* trigonal MnCuRb<sub>2</sub>Cl<sub>6</sub> (space group P-3m1, no. 164): mBEEF average DOS within approximately ±0.2 eV of the Fermi level 0.760 states/eV per atom, spin polarisation near the Fermi level -26.07 %, max. atomic spin moment m<sub>s</sub> 4.417 μ_B
* orthorhombic MnBa<sub>2</sub>Se<sub>4</sub> (space group Fmmm, no. 69), -3% [100] uniaxial strain: r²SCAN (remark: not the ground state; doubtful: the average over energy may be far from the value at the Fermi level itself, and can even change the other way) average DOS within approximately ±0.4 eV of the Fermi level 0.645 states/eV per atom
* trigonal Zn<sub>3</sub>As<sub>2</sub> (space group P-3m1, no. 164): MACE-MPA-0 (machine-learned potential) average volume per atom 19 A^3/atom [observed: Zn3As2 (Pn-3m): volume 19.61 Å³/atom (diffraction)]
* 2H-barium nickel trioxide (space group P6₃/mmc): PBEsol+DMFT largest long-lived d-shell local moment in the paramagnetic state 0.007 μ_B, largest instantaneous d-electron local moment 1.178 μ_B
* trigonal ordered Cs<sub>1.5</sub>Na<sub>1.5</sub>Bi (space group P3m1, no. 156): r²SCAN average volume per atom 46 A^3/atom
* BeMnS2 (space group I-42d): SevenNet-0 (machine-learned potential) average volume per atom 18 A^3/atom
* orthorhombic Ru<sub>2</sub>CoY<sub>2</sub> (space group Immm, no. 71): HSE12 average DOS within approximately ±0.2 eV of the Fermi level 0.327 states/eV per atom, spin polarisation near the Fermi level -12.14 %, max. atomic spin moment m<sub>s</sub> 2.147 μ_B
* Fr2TeCl6 (space group Fm-3m), +2.4% biaxial strain in the (110) plane, other dimensions held: r²SCAN calculated band-gap energy 3.0 eV
* CNAS (Ca<sub>3</sub>Al<sub>3</sub>Si<sub>2</sub>NbO<sub>14</sub>): MACE-MPA-0 (machine-learned potential) softest optical mode frequency at q = 0 (negative if unstable) 67.50 cm-1
* orthorhombic CoW<sub>5</sub>Ta<sub>6</sub> (space group Immm, no. 71): EAM (force field) bulk modulus B<sub>0</sub> 217 GPa
* Hf2PtNiSi4 (space group Pm), +1.5% biaxial strain in the (001) plane, other dimensions held: revTPSS average DOS within approximately ±0.2 eV of the Fermi level 0.295 states/eV per atom
* hexagonal Li<sub>2</sub>BaSi (space group P6<sub>3</sub>/mmc, no. 194): DFT-LDA average DOS within approximately ±0.2 eV of the Fermi level 0.291 states/eV per atom